WC run on NbTiN2 (P-6m2), using the TiMoN2 cell parameters finished: electronic density of states near the Fermi level (within about 0.2 eV) = 0.581 states/eV per atom, Fermi velocity averaged over the Fermi surface = 2.592 10⁵ m/s
PBE+D3 run on RbS2 (I4/mmm) finished: electronic density of states near the Fermi level (within about 0.2 eV) = 1.314 states/eV per atom, Fermi velocity averaged over the Fermi surface = 2.056 10⁵ m/s, elastic stiffness c11 = 17.69 GPa, elastic stiffness c12 = 15.68 GPa, elastic stiffness c13 = 1.16 GPa, elastic stiffness c33 = 31.92 GPa
r²SCAN run on NiAs-type PdTe, (0001) in-plane biaxial strain of +1.5% finished: electronic density of states near the Fermi level (within about 0.2 eV) = 0.495 states/eV per atom, Fermi velocity averaged over the Fermi surface = 5.983 10⁵ m/s, ħω_p (directional average) = 5.770 eV, free-carrier plasma energy in the ab plane = 5.257 eV, bare c-axis plasma frequency ω_p,c = 6.679 eV, ρ × λ (directional average) = 9.658 10⁻¹⁶ Ω m²
MS2 run on β-LiPb (Pm-3m) finished: electronic density of states near the Fermi level (within about 0.2 eV) = 0.327 states/eV per atom, Fermi velocity averaged over the Fermi surface = 14.66 10⁵ m/s
PBE run on fcc Ir (Fm-3m) finished: electronic density of states near the Fermi level (within about 0.2 eV) = 0.898 states/eV per atom, Fermi velocity averaged over the Fermi surface = 8.000 10⁵ m/s, ħω_p (directional average) = 10.73 eV, ρ × λ (directional average) = 3.678 10⁻¹⁶ Ω m²; vs experiment: Ir (Fm-3m): product of resistivity and mean free path = 3.8 10⁻¹⁶ Ω m² (film, 295 K, by Fuchs' model, Fuchs-Sondheimer fit of resistivity against thickness)
r²SCAN run on beta-Sn (I41/amd), -2.4% biaxial strain in the (001) plane, other dimensions held finished: electronic density of states near the Fermi level (within about 0.2 eV) = 0.403 states/eV per atom, Fermi velocity averaged over the Fermi surface = 13.85 10⁵ m/s, ħω_p (directional average) = 9.272 eV, free-carrier plasma energy in the ab plane = 9.466 eV, bare c-axis plasma frequency ω_p,c = 8.871 eV, ρ × λ (directional average) = 8.588 10⁻¹⁶ Ω m²
PBEsol run on δ-TiN, +0.8% uniaxial deformation along [111] finished: electronic density of states near the Fermi level (within about 0.2 eV) = 0.403 states/eV per atom, Fermi velocity averaged over the Fermi surface = 7.305 10⁵ m/s, ħω_p (directional average) = 7.879 eV, free-carrier plasma energy in the ab plane = 7.926 eV, bare c-axis plasma frequency ω_p,c = 7.786 eV, ρ × λ (directional average) = 5.970 10⁻¹⁶ Ω m²; vs experiment: unstrained TiN (Fm-3m): plasma energy = 7 eV
PBE run on ZrTaC2 (P4/mmm) finished: electronic density of states near the Fermi level (within about 0.2 eV) = 0.281 states/eV per atom, Fermi velocity averaged over the Fermi surface = 7.625 10⁵ m/s